Calculations on spinel Fe$_{2}$ZnO$_{4}$ (Fd$\bar{3}$m) with HSE06 (on a learned potential's structures, which DFT didn't relax again where its forces were small, with any size correction from that potential's own relaxations, and in HSE06's lattice) yield a HSE06 migration barrier of interstitial H along the lowest-energy path of 0.409 eV.
Calculations on Cu$_{4}$Pd$_{3}$Mn (Im$\bar{3}$m) with r²SCAN yield a compression modulus of 162 GPa.
With r²SCAN, we obtain for ZnCa$_{2}$Ge$_{2}$ (C2/m) a volume of 22.1 Å³ per atom.
Calculations on Ta6NbW3 (P21/m) with r²SCAN yield a compression modulus of 228 GPa.
Calculations on the (011) surface of La2ZnPtO6 (P21/c) with r²SCAN yield an ionization potential (IP) of 4.21 eV.
With HSE06, we obtain for NiCa$_{2}$TeO$_{6}$ (P2$_{1}$/c) a theoretical E$_{gap}$ of 4.15 eV.
Calculations on the PtGe$_{64}$(0001) surface (R$\bar{3}$m) with GGA-PBEsol yield a γ$_{surf}$ of 1.03 J/m².
Calculations on CsSb$_{4}$O$_{6}$I (P6/mmm) with r2SCAN+rVV10 yield a net magnetic moment μ of 0.00 Bohr magnetons per atom.
Calculations on Rb$_{2}$GeTe$_{3}$O$_{12}$ (R$\bar{3}$m) with HSE06 yield a theoretical E$_{gap}$ of 2.58 eV.
With r2SCAN+rVV10, we obtain for Hf$_{4}$AlN$_{3}$ (P6$_{3}$/mmc) a volume of 13.5 Å³ per atom.
With the study of doping limits (r2SCAN, against HSE06's band edges), we obtain for Al$_{3}$CuP$_{2}$Se$_{2}$ (P$\bar{4}$m2) an n-type Fermi-level pinning position below the conduction band edge of 0.783 eV and an E$_{F}$ − E$_{V}$ at the p-type doping limit of 0.22 eV.
Calculations on Pd$_{15}$Zr$_{3}$Si$_{2}$ (P4/mmm) with r²SCAN yield a volume of 16.1 Å³ per atom.
Calculations on the Au$_{2}$Y(1 1 0) surface (I4/mmm) with r²SCAN yield a γ$_{surf}$ of 1.00 J/m².
With HSE06, we obtain for Bi$_{8}$Ni$_{8}$Pr$_{7}$La (F$\bar{4}$3m) a volume of 24.3 Å³ per atom.
Calculations on CoRu6Ga (P4/mmm) with r²SCAN yield a net magnetic moment μ of 0.00 Bohr magnetons per atom.
Calculations on InCu$_{5}$ (P$\bar{6}$2m) with r²SCAN yield a crystallographic density D$_{x}$ of 9.19 g/cm³, an energy relative to competing phases of 35 meV/atom, a cohesive energy of 3.63 eV/atom and a DOS at the Fermi level of 0.28 per eV per atom.
Calculations on Bi2WO6 (C2/m) with r²SCAN yield an ion-clamped dielectric constant (r²SCAN) of 6.12.
Calculations on a silver interstitial in ordered Sc$_{0.25}$Ga$_{0.75}$N (Cm) with the study of a defect (r2SCAN, against HSE06's band edges) yield a defect formation energy at mid-gap under the most favorable growth conditions of 4.45 eV and an interstitial formation energy at mid-gap (elemental reference) of 4.45 eV.
Calculations on KCaCO$_{3}$F (P$\bar{6}$m2) with RPA on RPBE's orbitals, for r2SCAN's lowest face yield a RPA surface energy of 0.50 J/m².
Calculations on L12 Pb$_{3}$La (Pm$\bar{3}$m) with r²SCAN yield a compression modulus of 52 GPa.
Calculations on the monoclinic Ga$_{2}$O$_{3}$(1 0 0) surface with r2SCAN+rVV10 yield an electron affinity E$_{ea}$ calculated with a semilocal XC functional of 4.27 eV and a semi-local DFT ionization potential (IP) of 7.32 eV. In the lab, it shows an electron affinity of 4 eV (single crystal, (100) face, photoemission spectroscopy).
With HSE06, we obtain for ThOS (P4/nmm) a theoretical E$_{gap}$ of 2.05 eV. In the lab, it shows an optical gap of 2.22 eV (at an unstated temperature, by optical absorption, on a single crystal).
With r²SCAN, we obtain for GaIrCu$_{2}$ (P4/mmm) a net magnetic moment μ of 0.00 Bohr magnetons per atom.
Calculations on a dilute Ir solute in C49 HfSi2 (Cmcm) with r²SCAN yield a Si-site substitutional solution enthalpy of Ir of -0.45 eV, a heat of solution of iridium on the silicon sublattice at the solubility limit of 1.33 eV and a misfit volume of substitutional iridium on the silicon sublattice of 1.5 Å³.
With r²SCAN, we obtain for As2TeSe2 (P21/c) a G-modulus of 10 GPa and an elastic modulus of 24 GPa.
With r2SCAN+rVV10, we obtain for Al$_{2}$SiTe (I$\bar{4}$2d) a crystallographic density D$_{x}$ of 3.32 g/cm³, an energy relative to competing phases of 41 meV/atom and a cohesive energy of 3.88 eV/atom.
With HSE06, we obtain for Sr3ZnTa2O9 (P-3m1) a net magnetic moment μ of 0.00 Bohr magnetons per atom.
With r2SCANh, we obtain for ordered Ag$_{2}$Te$_{0.5}$S$_{2.5}$ (P$\bar{1}$) a theoretical E$_{gap}$ of 1.67 eV.
With r²SCAN, we obtain for a hydrogen interstitial in Al$_{3}$Hf$_{5}$N (P6$_{3}$/mcm) a single-atom hydrogen binding energy in the host of 0.51 eV, a relaxation volume of one H interstitial of 1.2 Å³ and a H-induced change in net cell magnetic moment (one atom added) of 0.00 Bohr magnetons.
With r2SCAN+rVV10, we obtain for the Cu$_{2}$AgAsSe$_{4}$(1 1 1) surface (I$\bar{4}$2m) a γ$_{surf}$ of 0.47 J/m².
Calculations on WY$_{3}$O$_{7}$ (C222$_{1}$) with r²SCAN yield a theoretical E$_{gap}$ of 0.26 eV.
Calculations on CuDyBaTe$_{3}$ (Cmcm) with HSE06 (remark: 4f levels left out) yield a theoretical direct gap E$_{g}$^dir of 1.46 eV.